Calculated properties

PET-OMAD-S (machine-learned potential) predicts that Sn2Si4C5Ge (Cm) (+4.5% shear strain between [010] and [100]) has an energy relative to the unstrained cell of 7.336 meV/atom and a shear stress of 3.862 GPa. DFT-r2SCAN gives ScInO$_3$ (P6$_3$/mmc, #194) a hole mass (harmonic mean over directions) of 1.401 m_e. DFT-PBE predicts that TiSi$_2$O$_6$ (C2, #5) has a volume of 15.4 Å³ per atom. EDIP (force field) predicts that 8H-SiC (-1.5% equibiaxial strain in (10-10)) has a volume of 10.2 Å³ per atom. In the lab, unstrained SiC (8-layer polytype, P63mc) shows a volume of 10.34 Å³/atom (diffraction). DFT-PBE gives ordered Sn$_{0.1}$Ge$_{0.9}$ (Imm2, #44) (under biaxial strain of -3% in the (100) plane, other dimensions fixed) a density of states within about 0.2 eV of the Fermi level of 0.025 states/eV per atom, an energy relative to the unstrained cell of 21.92 meV/atom and a mean in-plane stress, positive in tension of -4.944 GPa. rVV10 gives WTi2Se6 (C2/m) a formation energy of -0.78 eV per atom. DFT-PBE predicts that zinc-blende GaAs has a Vickers hardness (empirical estimate) of 5.980 GPa, a longitudinal speed of sound in a polycrystal of 4.790 km/s, a transverse speed of sound in a polycrystal of 2.813 km/s and an elastic Debye temperature of 321.9 K. Measurements on GaAs (F-43m) find a Vickers hardness of 7.5 GPa (sphalerite, 50 g load), a longitudinal speed of sound of 5.09 km/s (298 K), a transverse speed of sound of 3.35 km/s (300 K) and a Debye temperature of 344 K (cubic). SCAN predicts that AgReS$_4$ (I4$_1$/amd, #141) has a hole mass (harmonic mean over directions) of 1.810 m_e. DFT-r2SCAN predicts that Mg2Si (Fm-3m) has a melting point of 1415 K, a Poisson's ratio (Hill average) of 0.162, a longitudinal speed of sound in a polycrystal of 7.981 km/s, a transverse speed of sound in a polycrystal of 5.069 km/s and an elastic Debye temperature of 600.5 K. As measured, it has a melting point of 1393 K, a Poisson's ratio of 0.18 and a Debye temperature of 450 K. DFT-PBE gives ordered CsBr$_{0.5}$I$_{0.5}$ (P4/mmm, #123) an elastic constant C33 of 20.93 GPa and an elastic constant C44 of 2.73 GPa. DFT-PBEsol gives a sheet of Hf2TiS6 a lattice constant a of 3.531 Å, a lattice constant b of 18.31 Å, a mean distance to the nearest neighbour of 2.467 Å, a height between the outermost atoms of 2.953 Å, a shortest distance from Ti to its first shell of neighbours of 2.421 Å and a longest distance from Ti to its first shell of neighbours of 2.441 Å. PBE+D3(BJ) gives W3MoS8 (Pm) a volume of 17.7 Å³ per atom. DFT-r2SCAN predicts that MnP-type CrP has a density of states within about 0.2 eV of the Fermi level of 0.725 states/eV per atom, a shear modulus (Hill average) of 147.2 GPa and a Young's modulus (Hill average) of 356.6 GPa. PET-OMat-S (machine-learned potential) predicts that LiLaSb$_2$O$_7$ (I-4m2, #119) has a shear modulus (Hill average) of 46.81 GPa, a Young's modulus (Hill average) of 115.0 GPa, an elastic constant C11 of 207.0 GPa, an elastic constant C12 of 5.07 GPa, an elastic constant C13 of 45.86 GPa and an elastic constant C33 of 74.34 GPa. PET-MAD-S 1.6 (machine-learned potential) predicts that Cd6Se5Te (Cm) (-0.8% biaxial strain in the (100) plane) has an energy relative to the unstrained cell of 0.744 meV/atom and a mean in-plane stress, positive in tension of -0.508 GPa. WC predicts that BaPbH$_6$ (R-3m, #166) has a volume of 13.1 Å³ per atom.